First-principles data

Q: What does DFT-HSE06 give for CdZnGe2O6 (space group P-3)?
A: The formation energy is -1.5 eV/atom.

Task: estimate the DFT-r2SCAN result for AsPO4 (space group Cc).
Answer: volume 13 Å³/atom
As measured, AsPO4 (Pnma) has a volume of 12.71 Å³/atom (diffraction).